r2SCAN gives the La-Ni compound La5Ni6 in Cmmm a magnetic moment per atom of 0.00 Bohr magnetons per atom. r2SCAN+DMFT at 600 K with a fixed double counting predicts that FeCo2B in Pnma has a visible light transmittance of a 10 nm metal film (DMFT) of 22 %, an energy gap of the paramagnetic phase in the DMFT optical-response calculation of 0.0 eV, a ∫σ_DMFT(ω)dω/∫σ_band(ω)dω for ħω below 0.5 eV of 82 %, a DMFT absorption coefficient at 5000 nm of 33.8 per μm, a reflectivity at 5000 nm (DMFT) of 87 % and a share of incident solar energy absorbed by a flat surface in DMFT of 35.8 %. r2SCAN+rVV10 gives SrLi2GeTe4 in I-42m a bulk modulus B of 30 GPa. r2SCAN predicts that the (10-11) surface of BaCd2P2 in P-3m1 has an E_surf of 0.44 J/m². r2SCAN+U predicts that SrNi2(PO4)2·2H2O in C2/m has a crystal density of 3.95 g/cm3 and a formation energy with respect to competing phases of -2 meV atom⁻¹. r2SCAN predicts that NdRh2Al10 in Cmcm has a crystal density of 4.86 g/cm3, a formation energy with respect to competing phases of -30 meV atom⁻¹ and an electronic DOS g(E_F) of 0.28 per eV per atom. strained cells' stresses (r2SCAN) gives SnHgAg2TeS3 in P1 (temperature: 600, bands: hse06, carriers: holes, doping: 19) a longitudinal elastic modulus (AMSET input) of 65 GPa. HSE06+D3 gives Sn2Te3 (tin telluride) in Pnma (temperature: 300) a 4ph share of the total scattering rate of heat-carrying phonons at 300 K (HSE06 phonon BTE) of 16.7 % and a Λ_50 at 300 K (phonon BTE, HSE06) of 10.5 nm. r2SCAN+D4 gives SiS in Cmc21 a computed energy gap of 0.28 eV. r2SCAN predicts that the (114) face of Sc-Pt compound ScPt2 in I41/amd has a WF of 4.25 eV. In experiments on CaF2 (Fm-3m), the smallest direct gap is 11.7 eV (fluorite, single crystal, Γ15-Γ1 interband transition, above exciton peak, reflection spectra). HSE06 gives CaF2 in Fm-3m a computed minimum vertical gap between the valence and conduction bands of 9.80 eV. optB86b-vdW gives the La-Ir compound La7Ir5 in C2/m a computed energy gap of 0.00 eV. r2SCAN gives the (041) face of Ca2Zn2Si3 (calcium zinc silicide) in Cmcm a WF of 3.10 eV. Boltzmann equation in the hybrid HSE06 gives Ag2CuCoO4 (silver copper cobalt oxide) in P2/m a relative coherence contribution to the lattice thermal conductivity at 300 K (BTE, HSE06) of 0.39 % and an avg. phonon linewidth/frequency (300 K, BTE, HSE06) of 0.56 %. r2SCAN gives the (001) face of V2B (vanadium boride) in I4/mcm a WF of 5.20 eV. r2SCAN predicts that GaAlTe2 (gallium aluminum telluride) in P-6m2 has a crystal density of 4.52 g/cm3, a formation energy with respect to competing phases of 16 meV atom⁻¹ and a crystal binding energy relative to isolated atoms of 3.20 eV/atom. AMSET without the carriers' screening of phonons (r2SCAN's bands fitted to HSE06's, with spin-orbit coupling) predicts that LiZn2GaS4 (lithium zinc gallium sulfide) in I-42m has a μ_p at 600 K from AMSET of 8 cm²/(V s), a p-type PF_max (AMSET, 600 K) of 14.0 μW/(cm K²), a S (AMSET, p = 10¹⁹ cm⁻³, T = 600 K) of 479 μV K⁻¹, a peak p-type ZT at 600 K with an assumed lattice thermal conductivity of 0.52, an AMSET-calculated p-type mobility at 600 K along the axis with the second-highest mobility of 7 cm²/(V s) and a polar optical phonon scattering rate of holes in the pure crystal at 600 K of 221.6 per ps. r2SCAN predicts that the (110) face of Ni-Ir compound NiIr2 in Immm (spin-unpolarized) has a WF of 5.43 eV. r2SCAN predicts that the Ca-Gd-Bi compound Ca4GdBi3 in P-6c2 has a magnetic moment per atom of 0.00 Bohr magnetons per atom. r2SCAN gives the (001) surface of K2Sn3O7 in Pnma an E_surf of 0.72 J/m². When ThOSe (P4/nmm) is measured, the volume is 18.88 Å³/atom (100 K, diffraction). r2SCAN+rVV10 predicts that thorium oxide selenide in P4/nmm has an atomic volume of 19.0 A^3/atom. r2SCAN predicts that the (100) surface of NbOsB in Pbam has an E_surf of 3.27 J/m². r2SCAN predicts that HfZr4C4 (hafnium zirconium carbide) in C2/m has an atomic volume of 14.4 A^3/atom. isotropic Eliashberg theory in r2SCAN gives Sc3GaN in Pm-3m a T_c (isotropic Migdal–Eliashberg) of 0.0 K.